Computed values

cubic perovskite strontium tin oxide, P = 2.5 GPa; rigid-ion Morse (force field); mean atomic volume: 13.3 A^3/atom; vs measured: SrSnO3 (Pnma) at ambient pressure: volume = 13.07 Å³/atom (diffraction)
rhombohedral ordered Hf0.5Zr0.5O2 (R-3m), P = 4.5 GPa; AM05; mean atomic volume: 10.6 A^3/atom
B4 magnesium monoxide, biaxially strained by +1% in the (10-10) plane; r2SCAN+D3(BJ); mean atomic volume: 11.7 A^3/atom; vs measured: unstrained MgO (Fm-3m): volume = 9.34 Å³/atom (296 K, diffraction)
hexagonal CoMnP (P-62m), -0.75% [1-100] uniaxial strain; GGA-PBEsol; mean atomic volume: 10.8 A^3/atom; vs measured: unstrained CoMnP (Pnma): volume = 11.64 Å³/atom (diffraction)
orthorhombic ordered Hf0.25Zr0.75O2 (Amm2), biaxially strained by -1.5% in the (001) plane; GGA-PBEsol; mean atomic volume: 10.8 A^3/atom
rhombohedral ordered FeGe0.25Si0.75 (R3); GGA-PBEsol; mean atomic volume: 11.0 A^3/atom
hexagonal Mg2Pd3O8 (P6_3mc); PET-OMAD-S (machine-learned potential); mean atomic volume: 11.1 A^3/atom
PdAuAgSb (R-3m), at 5 GPa; GGA-PBE; mean atomic volume: 18.0 A^3/atom
hexagonal HfCo6Ge6 (P6/mmm); MACE-MPA-0 (machine-learned potential); mean atomic volume: 13.3 A^3/atom
hexagonal SbTe (P6_3/mmc), atoms initially in the NiAs-type arrangement; PET-OMAD-S (machine-learned potential); mean atomic volume: 29.2 A^3/atom
orthorhombic ordered Ga0.75Al0.25P (Pmm2); SevenNet-0 (machine-learned potential); mean atomic volume: 20.9 A^3/atom
orthorhombic ordered Sc0.5Al0.25In0.25N (Cmmm); PET-MAD-S 1.6 (machine-learned potential); mean atomic volume: 10.9 A^3/atom
alpha-plumbic oxide (Pbcn); DFT-LDA (remark: doubtful: it relaxed to a cell whose proportions differ from the given one's by over 8%); mean atomic volume: 13.0 A^3/atom; vs measured: volume = 13.49 Å³/atom (diffraction)
orthorhombic TiNbO4 (Pmn2_1); GGA-PBE; mean atomic volume: 11.3 A^3/atom
cubic palladium diselenide (Pa-3), biaxially strained by +1.5% in the (010) plane; r2SCAN+rVV10; mean atomic volume: 20.2 A^3/atom; vs measured: unstrained PdSe2 (Pbca): volume = 21.20 Å³/atom (diffraction)
tetragonal Ge4O5 (I4/m); GGA-PBE; mean atomic volume: 14.8 A^3/atom
trigonal TiSnNbS6 (P3m1), -1% [11-20] uniaxial strain; PBE+D3(BJ); mean atomic volume: 19.5 A^3/atom
CdZn2O3 (P63mc); GGA-PBE; mean atomic volume: 13.8 A^3/atom
trigonal ordered ZrS0.5Se1.5 (P-3m1); GFN1-xTB (tight binding) (remark: doubtful: it relaxed to a cell whose proportions differ from the given one's by over 8%); mean atomic volume: 23.1 A^3/atom
rhombohedral RuAl3 (R-3m); GGA-PBEsol; mean atomic volume: 15.1 A^3/atom
Al3B5Sb8 (P3m1); r2SCAN+D3(BJ); mean atomic volume: 21.0 A^3/atom
orthorhombic molybdic anhydride (Cmcm); rev-vdW-DF2; mean atomic volume: 12.7 A^3/atom; vs measured: MoO3 (Pnma): volume = 12.69 Å³/atom (diffraction)
KNbO3 (Pm-3m), +2.4% uniaxial strain along [111]; PET-MAD-S 1.6 (machine-learned potential); mean atomic volume: 13.0 A^3/atom; vs measured: unstrained KNbO3 (P4mm): volume = 12.98 Å³/atom (diffraction)
GaAlAsSb (P3m1); optB88-vdW; mean atomic volume: 27.3 A^3/atom
Ba2ZrTaO6 (P4/mmm); SevenNet-0 (machine-learned potential); mean atomic volume: 14.8 A^3/atom
cubic BaZn (Pm-3m); r²SCAN; mean atomic volume: 34.0 A^3/atom
Ga2NP (P3m1); MACE-MPA-0 (machine-learned potential); mean atomic volume: 16.1 A^3/atom
orthorhombic Sr5Rh10Co4Si10 (Fmmm); GGA-PBE; mean atomic volume: 16.7 A^3/atom
Nb4CN3 (Imm2), +1.2% uniaxial strain along [010]; GGA-PBEsol; mean atomic volume: 10.9 A^3/atom
rhombohedral chromium germanium tritelluride (R-3); rev-vdW-DF2; mean atomic volume: 27.8 A^3/atom; vs measured: volume = 27.36 Å³/atom (270 K, diffraction)
orthorhombic SrCaAsCl (Pmmm); rev-vdW-DF2; mean atomic volume: 28.7 A^3/atom
trigonal ordered Cd0.5Zn0.5O (P3m1); revPBE; mean atomic volume: 14.7 A^3/atom